When C34H24S2 (C2/c) is calculated with HSE06+D3(BJ), the computed minimum vertical band gap is 1.390 eV. We ran HSE06 on Cs4Sn2Cl4IBr3 (Amm2) and found that its computed minimum vertical band gap is 2.159 eV, its directional harmonic mean hole mass ⟨1/m_h*⟩⁻¹ is 0.257 m_e and its median photon energy of the optical transitions is 6.956 eV. When KNaZnCdSbP (P3m1) is calculated with GW (G0W0 from HSE06), the computed minimum vertical band gap is 1.138 eV and the median photon energy of the optical transitions is 4.047 eV. When CsNaTa₂O₆ (Amm2) is calculated with HSE06@PBE, the computed minimum vertical band gap is 4.352 eV. We ran HSE06+D3(BJ) on C10H8N2S2 (P21/c) and found that its computed minimum vertical band gap is 3.824 eV. When gamma-gallium(II) selenide (R3m) is calculated with rev-vdW-DF2, the computed minimum vertical band gap is 0.653 eV. As measured, it has a band gap of 2.01 eV (295 K, photoluminescence peak). When Ag₂HgSiSe₃Te (Cm) (-0.75% biaxial strain in the (010) plane) is calculated with HSE06, the computed minimum vertical band gap is 0.938 eV, the elastic strain energy is 0.796 meV per atom and the mean in-plane stress (negative in compression) is -0.593 GPa. When C₄H₅BrN₂O (P-1) (at 2 GPa) is calculated with HSE06+D3(BJ), the computed minimum vertical band gap is 4.871 eV and the directional harmonic mean hole mass ⟨1/m_h*⟩⁻¹ is 2.263 m_e. We ran LDA on SnSc₄Te₇ (P-3m1) and found that its computed minimum vertical band gap is 0.695 eV. We ran DD-PBE0 on InAl₅P₂As₄ (P3m1) (-1.5% biaxial strain in the (0001) plane, other dimensions held) and found that its computed minimum vertical band gap is 1.898 eV and its median photon energy of the optical transitions is 5.101 eV. We ran revM11 on strontium monoaluminate (P2₁) (-0.5% biaxial strain in the (010) plane) and found that its computed minimum vertical band gap is 11.56 eV and its median photon energy of the optical transitions is 19.29 eV. In experiments on unstrained SrAl2O4 (P21), the band gap is 6.5 eV. We ran HSE06 on Pb2Sc2O5 (C2/m) and found that its computed minimum vertical band gap is 3.451 eV.